{"formula": "MoCoSi", "sg": "Cmcm", "xc": "r2SCAN", "bulk modulus [GPa]": 281}
{"formula": "TaW2Re", "sg": "Pnma", "xc": "PBE", "density [g/cm³]": 18.75, "energy above competing phases [meV/atom]": 67, "cohesive energy [eV/atom]": 8.33, "states at Fermi level [per eV per atom]": 0.49}
{"formula": "Ni3GeBiS2", "sg": "C2/m", "xc": "r2SCAN+rVV10", "volume [Å³/atom]": 16.7}
{"formula": "KLu2SbTe2", "sg": "P-3m1", "xc": "HSE06", "computed least direct gap [eV]": 2.12}
{"formula": "ScAl3C2O2", "sg": "P3m1", "xc": "r2SCAN", "magnetic moment [μB/atom]": 0.00}
{"formula": "K2Al2As2O7", "sg": "R-3m", "xc": "r2SCAN+rVV10", "formation energy [eV/atom]": -2.33}
{"formula": "K8Cu3O8", "sg": "P-1", "xc": "r2SCAN", "formation energy [eV/atom]": -1.18}
{"formula": "Mn3O4", "sg": "R-3m", "xc": "r2SCAN+U", "volume [Å³/atom]": 11.5, "measured": "Mn3O4 (I41/amd): volume 11.22 Å³/atom (diffraction)"}
{"formula": "tetragonal Rh2CoSb", "xc": "r2SCAN", "largest atomic moment [μB]": 1.98, "magnetisation [T]": 0.44, "size of the spin polarisation at Fermi level [%]": 5, "lead of parallel spins over the best other order [meV per magnetic atom]": 110, "measured": "ordered moment 2.24 μB (tetragonal D022 Heusler, single crystal, for Co, 10 K, single-crystal neutron diffraction), saturation moment per atom 0.65 μB (tetragonal D0_22 Heusler, single crystal, 2 K, magnetometry)"}
{"formula": "Mg2(H2PO2)3(OH)", "sg": "C2", "xc": "PBE", "computed least direct gap [eV]": 5.20}
{"formula": "LiLa4RhO8", "sg": "Cmmm", "xc": "r2SCAN", "largest atomic moment [μB]": 1.05, "magnetisation [T]": 0.00, "lead of parallel spins over the best other order [meV per magnetic atom]": -103}
{"formula": "NaCaSbO4", "sg": "Pmc21", "xc": "r2SCAN", "magnetic moment [μB/atom]": 0.00}
{"formula": "VFe2Ru", "sg": "F-43m", "case": "transition: Curie", "xc": "PBE linear response", "Curie-Weiss temperature by linear response [K]": 1190, "magnon bandwidth by linear response [meV]": 685, "spin-wave stiffness by linear response [meV Å²]": 279}
{"formula": "Li2TiGeO5", "sg": "P4/nmm", "xc": "HSE06", "formation energy [eV/atom]": -2.43}
{"formula": "Cs4NiO5", "sg": "Cm", "xc": "r2SCAN+U", "remark": "the magnetic order is undecided", "largest atomic moment [μB]": 0.76, "magnetisation [T]": 0.05, "size of the spin polarisation at Fermi level [%]": 98, "lead of parallel spins over the best other order [meV per magnetic atom]": 11}
{"formula": "V3S4", "sg": "C2/m", "xc": "PBE", "bulk modulus [GPa]": 98}
{"formula": "Zr3MnN", "sg": "Pm-3m", "xc": "r2SCAN", "density [g/cm³]": 6.37, "energy above competing phases [meV/atom]": 72, "cohesive energy [eV/atom]": 5.83, "states at Fermi level [per eV per atom]": 0.73}
{"formula": "β-CeZnPO", "xc": "r2SCAN", "shear modulus [GPa]": 56, "Young's modulus [GPa]": 141}
{"formula": "Os4Be2Si3", "sg": "R-3m", "xc": "r2SCAN", "magnetic moment [μB/atom]": 0.00}
{"formula": "Ca3HfTe2Br6", "sg": "R-3m", "xc": "HSE06", "computed band gap [eV]": 0.71}
{"formula": "NiPS3", "sg": "C2/m", "xc": "r2SCAN+rVV10", "volume [Å³/atom]": 18.5}
{"formula": "HgAu2S4", "sg": "P-1", "xc": "HSE06", "computed band gap [eV]": 0.26}
{"formula": "NaZnP", "sg": "P4/nmm", "xc": "r2SCAN", "formation energy [eV/atom]": -0.53}
{"formula": "Nb3Ni3Si2B", "sg": "P-62m", "xc": "PBE", "computed band gap [eV]": 0.00}
{"formula": "KPO3", "sg": "Cmc21", "xc": "r2SCAN+rVV10", "computed least direct gap [eV]": 5.66}
{"formula": "Gd2Fe2Ru3Ga9", "sg": "I4/mmm", "xc": "r2SCAN", "computed band gap [eV]": 0.00}
{"formula": "La4O5Se2", "sg": "C2/m", "xc": "r2SCAN+rVV10", "magnetic moment [μB/atom]": 0.00}
{"formula": "beta-Si3N4", "xc": "PBEsol", "formation energy [eV/atom]": -1.22, "measured": "formation enthalpy -828 kJ/mol (powder, 298.15 K, fluorine combustion calorimetry)"}
{"formula": "Ti3InN", "sg": "Cmcm", "xc": "r2SCAN", "volume [Å³/atom]": 15.0}
{"formula": "AgMoO2F4", "sg": "P-1", "xc": "HSE06", "magnetic moment [μB/atom]": 0.00}
{"formula": "MgMn2NiP2", "sg": "P-4m2", "xc": "r2SCAN", "volume [Å³/atom]": 15.2}
{"formula": "Mn3CrO8", "sg": "P1", "case": "element: Li", "xc": "r2SCAN+U", "mean binding energy of Li in the voids [eV per atom]": 3.75, "mean voltage on filling with Li [V]": 3.75, "swelling on filling with Li [%]": -0.2, "Li atoms taken up per formula unit": 1, "energy above rivals once filled with Li [meV per atom]": 42}